Simulation summary

B1WC run on Al₂GaAs₃ (Pmn2₁) finished: calculated E_g (direct) = 2.127 eV
HSE06 run on stannite SnHgCu₂S₄, under uniaxial strain of -0.8% in the [100] direction finished: calculated E_g (direct) = 0.823 eV, energy difference ΔE with respect to the unstrained lattice = 0.204 meV per atom, uniaxial tensile stress (negative in compression) = -0.365 GPa; vs observed: unstrained SnHgCu2S4 (I-42m): band gap 0.9 eV (powder, diffuse reflectance)
HSE06 run on hawleyite (CdS), +4.5% shear deformation between [110] and [001] finished: calculated E_g (direct) = 1.802 eV; vs observed: unstrained CdS (β, zincblende, F-43m): band gap 2.5 eV
r2SCAN run on Zn₂MgS₃ (I4̄m2), pressure: 3 GPa finished: calculated E_g (direct) = 3.239 eV
evGW0@r²SCAN run on Ti3SeS5 (R3), on the lattice of Zr3SeS5 finished: calculated E_g (direct) = 1.542 eV
PBEsol run on AlGa₄BN₆ (R3) finished: calculated E_g (direct) = 2.685 eV
HSE06+D3(BJ) run on C2MgN2S2 (P21/c) finished: calculated E_g (direct) = 4.733 eV, reciprocal of the direction-averaged inverse hole effective mass = 2.011 m_e
mTASK run on half-Heusler PtHfGe, (111) in-plane biaxial strain of +1.6% finished: calculated E_g (direct) = 1.499 eV
WC run on zinc-blende GaN (F-43m) finished: calculated E_g (direct) = 1.554 eV; vs observed: band gap 3.3 eV (zincblende, 0 K)
revM06 run on BiGaO3 (Cm), +2% biaxial strain in the (001) plane finished: calculated E_g (direct) = 6.241 eV
r2SCAN run on HfZr4S3Se7 (P3m1) finished: calculated E_g (direct) = 1.195 eV
HSE06 run on chalcopyrite AlCuSe₂, (100) in-plane biaxial strain of +1% finished: calculated E_g (direct) = 2.253 eV; vs observed: unstrained AlCuSe2 (chalcopyrite, I-42d): band gap 2.65 eV (110 K, direct)
PBEsol run on HfIn₄O₈ (C2/m) finished: calculated E_g (direct) = 1.610 eV
HISS+SOC run on MgIn2GeN4 (I-42m) finished: calculated E_g (direct) = 2.672 eV
HSE06+D3(BJ) run on ZrHf₂S₃Se₃ (P3m1), pressure: 2 GPa finished: calculated E_g (direct) = 1.587 eV
r²SCAN50+SOC run on YRbS₂ (P6₃/mmc), (101̄0) biaxial strain, ε_∥ = +2.25%, ε_⊥ = 0 finished: calculated E_g (direct) = 6.612 eV, energy difference ΔE with respect to the unstrained lattice = 9.370 meV per atom, average in-plane stress (σ_xx + σ_yy)/2 (tensile > 0) = 2.342 GPa